DFT results

According to HSE06@PBE, InGa3B2N6 in P3m1 has a theoretical band gap of 1.9 eV.

At the r2SCAN level, ScAlO3 in Imma shows a volume of 9 Å³ per atom. Measurements on ScAlO3 (Pnma) find a volume of 9.30 Å³/atom (293 K, diffraction).

According to PBE+U, Sr2CoBi2O6 in Cmmm has a formation energy of -2.0 eV per atom.

At the RPBE level, ordered Mg0.5Zn0.5Si0.5Ge0.5O3 in R3 (+1% uniaxial strain along [0001]) (remark: doubtful) shows a hole mass (harmonic mean over directions) of 2.224 m_e.

According to HSE06, Sc2ReO5 in P4/n (on the lattice of Y2ReO5) has a theoretical smallest direct gap of 2.017 eV.

At the LDA level, Pt2AuAg in P2/m (+3.6% shear strain between [010] and [001]) shows a density of states within about 0.2 eV of the Fermi level of 0.476 states/eV per atom, an energy relative to the unstrained cell of 3.292 meV/atom and a shear stress of 1.864 GPa.

According to PW91, R8 Si (remark: doubtful) has a shear modulus (Hill average) of 61.99 GPa, a Young's modulus (Hill average) of 148.0 GPa, a Poisson's ratio (Hill average) of 0.194, a Vickers hardness (empirical estimate) of 9.360 GPa, a longitudinal speed of sound in a polycrystal of 7.996 km/s and a transverse speed of sound in a polycrystal of 4.928 km/s. When Si (Fd-3m) is measured, the shear modulus is 68.1 GPa (treated as isotropic solid), the Young's modulus is 162 GPa, the microindentation hardness is 1150 kgf/mm², or 11.28 GPa and the longitudinal speed of sound is 8490 m/s (typical value). When Si (diamond, Fd-3m) is measured, the Poisson's ratio is 0.27 (single crystal, 300 K) and the transverse speed of sound is 5845 m/s (298 K).

According to RPBE, Li2AgAl in Fm-3m (remark: without LO-TO splitting) has a highest zone-center phonon of 381 cm⁻¹.

According to r2SCAN, Ta5MoC3N3 in Imm2 has a theoretical band gap of 0.0 eV.

At the PBE level, ZnBi2GeO6 in R3 (on the lattice of ZnBi2SnO6) shows an electron effective mass of 1.10 electron masses.

At the PBEsol level, Fe3TeO6 in R3 shows a formation energy of -1.1 eV per atom.

At the r2SCAN+D3(BJ) level, ordered MoSe1.5Te0.5 in P-3m1 shows an energy relative to the P3m1 order with 6% unlike pairs of 1.176 meV/atom.

According to PBEsol, MnAu in Pm-3m (on the lattice of MnZn) has a largest spin moment on one atom of 3.220 μB. Measurements on unstrained MnAu (body-centred tetragonal, c/a < 1, P4/mmm) find an ordered moment of 4.2 μB (for Mn).

According to HSE06+D3(BJ), B1 CaS (at 0.5 GPa) has a theoretical band gap of 3.4 eV. In the lab, CaS (Fm-3m) at ambient pressure shows a band gap of 4.41 eV.

At the SCAN level, ordered Cd0.5Zn0.5Te in P3m1 shows an electron effective mass of 0.09 electron masses.

According to PBE+D3(BJ), ordered AlP0.5As0.5 in R3m has an electron effective mass of 0.32 electron masses.

At the PBE level, LuAl3O6 in R3 (-0.8% uniaxial strain along [1-100]) shows a volume of 10 Å³ per atom.

At the HSE06+D3(BJ) level, Na3Cl2Br in P-6m2 (+3% biaxial strain in the (0001) plane) shows a theoretical band gap of 5.2 eV.

According to PBE+U, MnAu2F8 in P2_1/c has a lattice constant a of 5.746 Å, a lattice constant b of 5.871 Å, a lattice constant c of 11.36 Å and a β of the conventional cell of 110.0 °.

At the PBEsol level, Ti3NbCo8 in P-4m2 (-2% uniaxial strain along [110]) shows a mean transverse strain of 0.654 %.

At the PET-OMAD-S (machine-learned potential) level, Hf3Zr2C2N3 in R3m (+1.6% biaxial strain in the (0001) plane) shows a volume of 12 Å³ per atom.

At the SevenNet-0 (machine-learned potential) level, alpha-Ti in P6_3/mmc shows a volume of 17 Å³ per atom. Measurements on it find a volume of 17.66 Å³/atom (diffraction).

At the PBEsol level, Sr3HfSnO7 in I4mm (+1.5% biaxial strain in the (001) plane) shows a lattice constant a of 4.145 Å, a lattice constant c of 20.47 Å, a density of 6.348 g/cm³, a mean distance to the nearest neighbour of 2.170 Å, a shortest distance from Sr to its first shell of neighbours of 2.367 Å and a longest distance from Sr to its first shell of neighbours of 2.931 Å.

According to SCAN, Ba2TiSnO6 in P4/mmm has a hole mass (harmonic mean over directions) of 1.159 m_e.